Calculated properties

Compound	Space group	Case	Functional	Remark	V/N [Å³ per atom]	observed
InCrO3	Pna21	spins ferromagnetic	DFT-PBE	-	10.9	-
L12 Mg3Sn	-	-	MS2	-	22.1	-
monoclinic Sn2Pt2S7Se	Cm	uniaxial strain ε = +3% along [100]	PBE+D3(BJ)	-	21.4	-
monoclinic MnGaSe2I	P2/m	-	DFT-PBEsol	-	25.7	-
alpha-BeCl2	Ibam	+4.5% uniaxial strain along [001]	rev-vdW-DF2	-	22.3	unstrained BeCl2 (Ibam): volume = 22.58 Å³/atom (diffraction)
CdSnO2	P4mm	at 2 GPa	PBE+D3(BJ)	-	16.0	-
zincblende ScN	-	-	DFT-PBEsol	-	14.2	ScN (Fm-3m): volume = 11.39 Å³/atom (diffraction)
rocksalt YbTe	-	-	PBE+SOC	-	30.7	volume = 32.25 Å³/atom (diffraction)
cubic TiAg	Pm-3m	-	SevenNet-l3i5 (machine-learned potential)	-	17.5	TiAg (P4/mmm): volume = 17.17 Å³/atom (diffraction)
tetragonal MnPtCo2	P4mm	-	PET-OMat-S (machine-learned potential)	-	12.7	-
3R-MoSSe	R3m	-1% (0001) biaxial strain	GFN1-xTB (tight binding)	doubtful: it relaxed to a cell whose proportions differ from the given one's by over 8%	18.3	-
hexagonal Ta6AlSiC4	P-6m2	-	DFT-PBE	-	13.2	-
orthorhombic In3AlN2Sb2	Cmm2	at a pressure of 1 GPa	DFT-PBE	-	22.5	-
Zr2FeB2	P4/mbm	-	DFT-PBE	-	12.7	-
tetragonal RbCs4Cl3Br2	P4/mmm	-	DFT-PBE	-	38.1	-
monoclinic Li4Sb3Br3	Cm	-	DFT-PBE	-	30.5	-